## tetragonal Hg2Mg2Ba (I4/mmm, #139)
PBEsol results
mean atomic volume: 27.4 Å³ per atom

## ZrSn2F8 (C2/m)
r2SCAN+rVV10 results
mean atomic volume: 16.7 Å³ per atom

## Al7Si2N9 (Pnma)
r2SCAN results
mean atomic volume: 10.7 Å³ per atom

## hexagonal cesium lead carbonate fluoride (P-6m2, #187)
r2SCAN results
mean atomic volume: 18.1 Å³ per atom
measured: volume 18.35 Å³/atom (293 K, diffraction)